PBEsol run on orthorhombic Hf3BN2 in Immm, (001) biaxial strain, ε = -0.75% finished: lowest Γ-point phonon frequency excluding acoustic modes (imaginary reported as negative) = 129.0 cm⁻¹
HSE06 run on tetragonal Hf-Mn-Au compound HfMnAu4 in P4/mmm, at a pressure of 8 GPa (remark: without LO-TO splitting) finished: maximum zone-center phonon frequency (no LO-TO splitting) = 195 cm⁻¹
LDA run on Zn2SnS4 in I-42m finished: G_Hill = 27.71 GPa, Hill-averaged Young's modulus = 69.51 GPa, elastic modulus C11 = 66.12 GPa, elastic modulus C12 = 33.24 GPa, elastic modulus C13 = 37.88 GPa, elastic modulus C33 = 75.51 GPa
HSEsol run on Ru2N in P63/mmc finished: cell volume per atom = 11 A^3/atom
PET-OMAD-S (machine-learned potential) run on tetragonal ordered NaIn0.5Al0.5Se2 in I-4 finished: enthalpy of formation = -0.9 eV per atom
LDA (VWN) run on tetragonal W-Pd compound WPd3 in I4/mmm finished: DOS near E_F (about ±0.2 eV) = 0.670 states/eV per atom, average Fermi velocity = 3.847 10⁵ m/s
HSE06 run on rhombohedral NaNbO3 (sodium niobium oxide) in R3m finished: theoretical VBM–CBM gap = 3.8 eV [experiment: NaNbO3 (Pbcm): band gap 3.4 eV (photoconductivity)]
PBEsol run on monoclinic Na2MoO2S2 in C2/c (remark: doubtful: it relaxed to a cell whose proportions differ from the given one's by over 8%; without LO-TO splitting) finished: maximum zone-center phonon frequency (no LO-TO splitting) = 880 cm⁻¹
WC run on monoclinic Ba2LaBiO6 (barium lanthanum bismuth oxide) in C2/m, uniaxial strain ε = -1.5% along [010] finished: theoretical E_g (direct) = 2.481 eV [experiment: unstrained Ba2LaBiO6 (monoclinic double perovskite, C2/m): optical gap 1.77 eV (powder, diffuse reflectance)]
r2SCAN run on IrO2 in P42/mnm finished: intrinsic resistivity at 300 K = 8 uOhm cm [experiment: resistivity 50 μΩ cm (300 K)]
LDA run on monoclinic PbZn3TeSe2S in Pm finished: cell volume per atom = 24 A^3/atom
PBEsol run on tetragonal YNi2B2C in I4/mmm, +2.4% equibiaxial strain in (100), other strain components zero finished: DOS near E_F (about ±0.2 eV) = 0.530 states/eV per atom, orientationally averaged unscreened plasma frequency = 4.528 eV, orientationally averaged ρλ figure of merit = 9.905 10⁻¹⁶ Ω m², E_strain = 15.82 meV per atom, average of the two in-plane principal stresses (tension taken as positive) = 9.434 GPa [experiment: unstrained YNi2B2C (I4/mmm): plasma energy 4.25 eV (reflectance and EELS)]